{"formula": "CoPt2Sn", "sg": "No. 123", "xc": "HSE", "remark": "not the ground state", "volume [Å³ per atom]": 15.6}
{"formula": "CdSbCl", "sg": "No. 11", "xc": "rVV10", "volume [Å³ per atom]": 29.6}
{"formula": "V2MnRu2Ir", "sg": "No. 139", "xc": "HSE", "remark": "not the ground state", "volume [Å³ per atom]": 13.8}
{"formula": "Cd4MnSeTe4", "sg": "R3m", "xc": "GGA-PBEsol", "remark": "not the ground state", "volume [Å³ per atom]": 32.1}
{"formula": "CaMoN2", "sg": "No. 194", "xc": "GGA-PBEsol", "volume [Å³ per atom]": 11.0}
{"formula": "ScTiMo4", "sg": "F-43m", "xc": "r²SCAN", "volume [Å³ per atom]": 17.4}
{"formula": "V5NbC2N4", "sg": "No. 38", "xc": "GGA-PBEsol", "volume [Å³ per atom]": 9.5}
{"formula": "Pt2AlGaGe2", "sg": "No. 115", "xc": "r²SCAN+SOC", "volume [Å³ per atom]": 17.4}
{"formula": "ZnTiO3 (zinc metatitanate)", "sg": "No. 62", "xc": "r²SCAN", "volume [Å³ per atom]": 9.9}
{"formula": "K3AlP2", "sg": "No. 72", "case": "under biaxial strain of +2.4% in the (001) plane", "measured": "unstrained K3AlP2 (P-1): volume = 29.67 Å³/atom (diffraction)", "xc": "GGA-PBEsol", "volume [Å³ per atom]": 29.4}
{"formula": "C2H3AgClN", "sg": "No. 11", "case": "at 6 GPa", "xc": "PET-OMat-S+D3(BJ) (machine-learned potential)", "volume [Å³ per atom]": 10.5}
{"formula": "ZnSe (zinc selenide)", "sg": "No. 156", "measured": "ZnSe (F-43m): volume = 22.55 Å³/atom (diffraction)", "xc": "PET-OMAD-S (machine-learned potential)", "volume [Å³ per atom]": 22.4}
{"formula": "W3Al2Si4", "sg": "C2", "xc": "r²SCAN", "volume [Å³ per atom]": 13.9}
{"formula": "MgZnO2", "sg": "No. 12", "xc": "rigid-ion Morse (force field)", "volume [Å³ per atom]": 9.3}
{"formula": "Sc2ZnAl3", "sg": "No. 166", "xc": "SCAN+rVV10", "volume [Å³ per atom]": 17.4}
{"formula": "IrPtNiSi3", "sg": "No. 160", "xc": "PET-OMat-S (machine-learned potential)", "volume [Å³ per atom]": 15.2}
{"formula": "Pd (palladium)", "case": "under uniaxial strain of +1.2% in the [110] direction", "measured": "unstrained Pd (Fm-3m): volume = 14.71 Å³/atom (diffraction)", "xc": "EAM (force field)", "volume [Å³ per atom]": 14.7}
{"formula": "PdCuZn", "sg": "No. 107", "xc": "r²SCAN+rVV10", "volume [Å³ per atom]": 13.0}
{"formula": "CaZn2Ga3", "sg": "No. 191", "xc": "r²SCAN+SOC", "volume [Å³ per atom]": 18.6}
{"formula": "SnGe3", "sg": "No. 156", "case": "under uniaxial strain of -2% in the [11-20] direction", "xc": "GGA-PBEsol", "volume [Å³ per atom]": 25.3}
{"formula": "Sr2Ru4Si3Ge", "sg": "No. 38", "case": "at 7.5 GPa", "xc": "HSE", "volume [Å³ per atom]": 17.0}
{"formula": "VS2IBr", "sg": "No. 2", "xc": "HSE06+D3", "volume [Å³ per atom]": 25.1}
{"formula": "CsCl-type PdIn", "case": "under uniaxial strain of +2.25% in the [111] direction", "xc": "LAK", "volume [Å³ per atom]": 18.9}
{"formula": "hexagonal tungsten carbide", "sg": "No. 187", "case": "under uniaxial strain of +0.8% in the [0001] direction", "measured": "unstrained WC (P-6m2): volume = 10.38 Å³/atom (300 K, diffraction)", "xc": "r²SCAN", "volume [Å³ per atom]": 10.5}
{"formula": "Al2InGaPSb3", "sg": "Amm2", "xc": "LDA", "volume [Å³ per atom]": 27.3}
{"formula": "Ga4NP3", "sg": "No. 115", "xc": "GGA-PBEsol", "volume [Å³ per atom]": 17.6}
{"formula": "Sr4Rh4PbSi3", "sg": "No. 107", "xc": "PET-MAD-S 1.6 (machine-learned potential)", "remark": "doubtful: it relaxed to a cell whose proportions differ from the given one's by over 8%", "volume [Å³ per atom]": 23.9}
{"formula": "BaMgPH", "sg": "No. 186", "xc": "GGA-PBEsol", "volume [Å³ per atom]": 22.4}
{"formula": "Nb3Fe", "sg": "No. 12", "xc": "PET-OMat-S (machine-learned potential)", "volume [Å³ per atom]": 16.4}
{"formula": "Zr2AgAl", "sg": "No. 123", "xc": "r²SCAN", "volume [Å³ per atom]": 19.4}
{"formula": "Ra2TlTaO6", "sg": "No. 225", "xc": "r²SCAN-L", "volume [Å³ per atom]": 15.6}
{"formula": "Al2BAs3", "sg": "P3m1", "case": "+0.5% uniaxial strain along [0001]", "xc": "GGA-PBEsol", "volume [Å³ per atom]": 19.9}